Calculated properties

Compound, Space group, System, Theory, Remark, Result, expt.
MnGa4, Im-3m, +2.4% biaxial strain in the (001) plane, GGA-PBEsol, -, volume 17.5 Å³/atom, -
monoclinic GaAlO₃, "Cm, monoclinic", +1% biaxial strain in the (001) plane, GGA-PBE, -, "energy relative to the unstrained cell 2.019 meV/atom; mean in-plane stress, positive in tension 3.436 GPa", -
tetragonal Mg₁₇Ho₂Co₄, "I-42m, tetragonal", -, GGA-PBE, -, volume 20.8 Å³/atom, -
Hf₂ZrTaSe₈, -, 2D sheet, GGA-PBEsol, -, density of states within about 0.2 eV of the Fermi level 0.310 states/eV per atom, -
tetragonal Al₂GaAs₃, "I-4m2, tetragonal", +1% biaxial strain in the (110) plane, GFN1-xTB (tight binding), -, lowest optical phonon at the zone centre (negative if imaginary) 58.68 cm⁻¹, -
trigonal ordered Ga₀.₅Al₀.₅Bi, "P3m1, trigonal", -, PET-OMat-S (machine-learned potential), -, energy of formation 0.08 eV/atom, -
rhombohedral NaInF₄, "R-3m, rhombohedral", -, revPBE, doubtful: it includes the strain energy of another functional's geometry, energy of formation -2.46 eV/atom, -
Ga2AlN3, P63mc, -2% biaxial strain in the (10-10) plane, GGA-PBEsol, -, mean electron mass 0.23 m_e, -
orthorhombic Zr₃GeO₈, "Amm2, orthorhombic", -, GGA-PBE, doubtful, hole mass (harmonic mean over directions) 1.612 m_e, -
monoclinic NiSnNb₂O₈, "C2/m, monoclinic", "+1% biaxial strain in the (001) plane, other dimensions held", GGA-PBE, doubtful, hole mass (harmonic mean over directions) 7.090 m_e, -
Heusler YAu₂In, -, -, AM05, -, volume 20.4 Å³/atom, volume 20.47 Å³/atom (diffraction)
C16 Zr₂Rh, -, -, r²SCAN, -, lattice constant a 6.493 Å; lattice constant c 5.657 Å; density 7.947 g/cm³; mean distance to the nearest neighbour 2.802 Å, "a = 6.496, c = 5.605 Å"